Computed values

marcasite-type FeSe2 (Pnnm) by PET-OMat-S (machine-learned potential) -> average lattice thermal conductivity at 300 K 26.63 W/m-K, lattice thermal conductivity (κ$_{xx}$ + κ$_{yy}$ + κ$_{zz}$)/3 at 300 K with one isotope per element 31.98 W/m-K [experiment: thermal conductivity = 7.96 W/(m K) (polycrystal, 99.7% dense, 300 K, less the electrons' part, laser flash)]
wurtzite GaP (P63mc) by PET-MAD-S 1.6+D3(BJ) (machine-learned potential) -> average lattice thermal conductivity at 300 K 107.9 W/m-K, lattice thermal conductivity perpendicular to the c axis at 300 K 110.4 W/m-K, κ$_{ph}$ ∥ c at 300 K 102.8 W/m-K, lattice thermal conductivity (κ$_{xx}$ + κ$_{yy}$ + κ$_{zz}$)/3 at 300 K with one isotope per element 118.2 W/m-K [experiment: GaP (F-43m): thermal conductivity = 1.11 W/(cm K) (275 K), thermal conductivity = 75.2 W/(m K) (300 K), thermal conductivity = 0.8 W/(cm K)]
zinc-blende BeTe, +0.75% equibiaxial strain in (001) by PET-OMAD-S (machine-learned potential) -> average lattice thermal conductivity at 300 K 83.34 W/m-K, lattice thermal conductivity perpendicular to the c axis at 300 K 83.37 W/m-K, κ$_{ph}$ ∥ c at 300 K 83.27 W/m-K, lattice thermal conductivity (κ$_{xx}$ + κ$_{yy}$ + κ$_{zz}$)/3 at 300 K with one isotope per element 161.0 W/m-K
galena (PbS) (#225), pressure: 1 GPa by DFT (PBEsol) -> average lattice thermal conductivity at 300 K 2.430 W/m-K, lattice thermal conductivity (κ$_{xx}$ + κ$_{yy}$ + κ$_{zz}$)/3 at 300 K with one isotope per element 2.433 W/m-K [experiment: PbS (Fm-3m) at ambient pressure: thermal conductivity = 2.24 W/(m K) (polycrystal, 295 K, less the electrons' part, from thermal diffusivity)]